Computed values

1. YAlO3 (R-3c, #167), initial space group R-3c: HSE03 calculated electronic band gap 6.58 eV
2. InAlPSb (R3m, #160), +2% equibiaxial strain in (0001): LDA atomic volume 27.3 Å³/atom
3. CrNiTe2 (P-3m1), +1.5% uniaxial strain along [11-20]: PBEsol atomic volume 19.0 Å³/atom
4. AuHgPb8 (C222): PBE cell parameter a 7.145 angstrom, b 12.19 angstrom, c lattice constant 7.154 angstrom, mass per unit volume 10.95 g/cm^3, avg. NN distance rNN 3.019 angstrom
5. face-centered cubic Rh: LAK C44 161.6 GPa, νH 0.248, longitudinal acoustic velocity (polycrystalline average) 5.840 km s⁻¹, polycrystalline transverse sound velocity 3.381 km s⁻¹, Debye temperature from elastic constants 458.2 K [measured: C44 = 184 GPa (fcc, 300 K), Poisson's ratio = 0.26 (fcc), longitudinal speed of sound = 6190 m/s (fcc, 293 K), transverse speed of sound = 3470 m/s, or 3.47 km/s, Debye temperature = 528.6 K (polycrystal, calorimetric, adiabatic calorimetry at 1.4-4.2 K)]
6. ZrPtSe4 (P2/m), +3.38% shear strain between [001] and [010]: rVV10 lowest optical phonon frequency at Γ (imaginary shown as negative) -105.0 cm-1
7. PbCdSeTe (R3m, #160), P = 1.5 GPa: r2SCAN (V − V0)/V0 -2.611 %
8. HgZnS2 (R3m, #160), +3% equibiaxial strain in (0001): PET-OMat-S (machine-learned potential) lowest optical phonon frequency at Γ (imaginary shown as negative) 41.25 cm-1